DFT results

1. TiHfPb₂O₆ (P4/mmm): mBJ calculated electronic band gap 3.09 eV
2. alpha-alane (aluminum trihydride), -0.75% biaxial strain parallel to (10-10): PBEsol static dielectric constant 12.6
3. B2 CoAl (Pm-3m), +4.5% uniaxial strain along [111]: PBEsol (remark: without LO-TO splitting) highest phonon wavenumber at q = 0 (without LO–TO splitting) 348 cm-1
4. β-BiI (C2/m), +1% biaxial strain in the (100) plane: r²SCAN+D3(BJ) volume 41.3 A^3/atom [experimental value: unstrained BiI (C2/m): volume = 39.78 Å³/atom (diffraction)]
5. Ti₂PbBaO₆ (Amm2), -0.75% biaxial strain parallel to (001): PET-OMAD-S+D3(BJ) (machine-learned potential) volume 12.1 A^3/atom
6. AlGa₅As₆ (R3): PBEsol calculated minimum vertical band gap 0.582 eV
7. Hf₂WNbO₈ (Pm): vdW-DF volume 12.6 A^3/atom
8. ScAlO₃ (scandium orthoaluminate) (R3), R3 chemical order, 62% hetero-pairs: rigid-ion Morse (force field) isotropic aggregate VS 4.975 km s⁻¹, Debye temperature from elastic constants 766.9 K [experimental value: ScAlO3 (perovskite, Pnma): transverse speed of sound = 5.72 km/s (isotropic aggregate value)]
9. LiHS (lithium bisulfide) (Ama2): SevenNet-0 (machine-learned potential) heat of formation -0.79 eV atom⁻¹ [experimental value: LiHS (phase not stated): formation enthalpy = -254.4 kJ/mol]
10. Ge₂Sb₂S₅ (Cm), +2% biaxial strain parallel to (001): PBEsol volume 23.1 A^3/atom
11. ordered Sn₀.₅Ge₀.₅ (Imm2), +2% [010] uniaxial strain: SCAN N(E) within ~0.2 eV of EF 0.089 states/eV per atom
12. ZrTaC2 (R-3m), +4.5% shear strain between [1-100] and [0001]: revTPSS calculated electronic band gap 0.00 eV
13. Ba2CuTeSe6 (I4/m), at 1 GPa: r²SCAN N(E) within ~0.2 eV of EF 0.231 states/eV per atom
14. Ta₂LiKO₆ (R32), at a pressure of 8 GPa: HSE06@PBE calculated electronic band gap 4.54 eV
15. AuCs₂AsI₆ (P4/mmm): MACE-MPA-0 (machine-learned potential) (remark: without LO-TO splitting) highest phonon wavenumber at q = 0 (without LO–TO splitting) 117 cm-1
16. VCrS₄ (P2/m): PBE+D3(BJ) d_min(V–first shell) 2.321 Å, longest V–neighbour distance in the first coordination sphere 2.340 Å
17. ordered TiSi₀.₅Ge₀.₅ (P-6m2), -1% biaxial strain parallel to (11-20): LDA (remark: doubtful) N(E) within ~0.2 eV of EF 0.468 states/eV per atom
18. ZnMg₂CdTe₄ (P-42m), -1% [100] uniaxial strain: HSE06@PBE calculated minimum vertical band gap 2.360 eV
19. Pd₂Pt₂Fe₃Mn (Pmmm): PET-OMat-S (machine-learned potential) heat of formation -0.13 eV atom⁻¹
20. Ga₄Ag (P-6m2), cell parameters taken from AgAl₄: PBE N(E) within ~0.2 eV of EF 0.331 states/eV per atom
21. VCo₂Li₃O₆ (C2/m), -3% strain along the [010] axis, no transverse cell relaxation: PBEsol magnetic moment per atom 0.17 Bohr magnetons per atom
22. BaSrRu2O6 (Imm2), -2% biaxial strain in the (001) plane: LDA (remark: doubtful) magnetic moment per atom 0.15 Bohr magnetons per atom
23. ordered In₀.₇₅Ga₀.₂₅P (P-43m), -2% [111] uniaxial strain: PBEsol lattice parameter a 5.747 Å, density 4.710 g/cc, ⟨dNN⟩ 2.428 Å, d_min(Ga–first shell) 2.362 Å, longest Ga–neighbour distance in the first coordination sphere 2.383 Å, mean lateral strain ε_lat 0.469 %
24. HfMoO5 (C2/m), -0.8% uniaxial strain along [100]: PBE volume 14.7 A^3/atom